Simulation summary

Na2PO8F (space group P3)
functional: WC
E_f: -0.74 eV per atom

ScAlO3 (space group R32)
functional: SevenNet-0 (machine-learned potential)
E_f: -3.24 eV per atom

W2S3Se (space group Pm)
functional: rev-vdW-DF2
remark: doubtful: it includes the strain energy of another functional's geometry
E_f: -0.87 eV per atom

Ag3Sb (space group Pmm2)
functional: LDA
remark: doubtful: it includes the strain energy of another functional's geometry
E_f: 0.10 eV per atom
measured: formation enthalpy = 0.841 kJ/mol (298.15 K, solid-state galvanic cell)

ZrWS4 (space group P2/m)
functional: LDA
remark: doubtful: it includes the strain energy of another functional's geometry
E_f: -1.09 eV per atom

TaS4 (space group P4/mcc)
functional: r2SCAN
E_f: -0.63 eV per atom

ZrTi3Si4 (space group Pm)
functional: PBE
E_f: -0.79 eV per atom

NiCu2 (space group Fm-3m)
functional: PBE
E_f: 0.44 eV per atom